Task: estimate the r²SCAN result for Sc2Se3 (Pnma).
Answer: average volume per atom 21.3 Å³ per atom

Q: What does rev-vdW-DF2 give for WMoS2Se2 (P-6m2) (+1% biaxial strain in the (0001) plane)?
A: The average volume per atom is 19.8 Å³ per atom.

Q: What does PET-OMat-S+D3(BJ) (machine-learned potential) give for ordered Cs$_2$Na$_{0.5}$Li$_{0.5}$SbCl$_6$ (I4/mmm) (-1% axial strain in the [001] direction)?
A: The average volume per atom is 30.3 Å³ per atom.

Task: estimate the revTPSS result for Ru$_4$Ge$_3$C (R3).
Answer: average volume per atom 13.3 Å³ per atom

Task: estimate the PET-OMat-S (machine-learned potential) result for Si$_7$C$_3$Ge$_4$ (R3m) (-2% (0001) biaxial strain).
Answer: average volume per atom 15.9 Å³ per atom

Task: estimate the PBE+U result for FeCr3O7 (R-3).
Answer: average volume per atom 11.7 Å³ per atom

Task: estimate the GGA-PBEsol result for Ba$_3$In$_2$O$_6$ (I4/mmm) (-2.4% axial strain in the [001] direction).
Answer: average volume per atom 16.9 Å³ per atom
Experiment gives unstrained Ba3In2O6 (I4/mmm) a volume of 17.33 Å³/atom (diffraction).

Task: estimate the GGA-PBEsol result for BaPb$_2$Sn$_3$O$_9$ (P4/mmm) (+3% axial strain in the [110] direction).
Answer: average volume per atom 13.9 Å³ per atom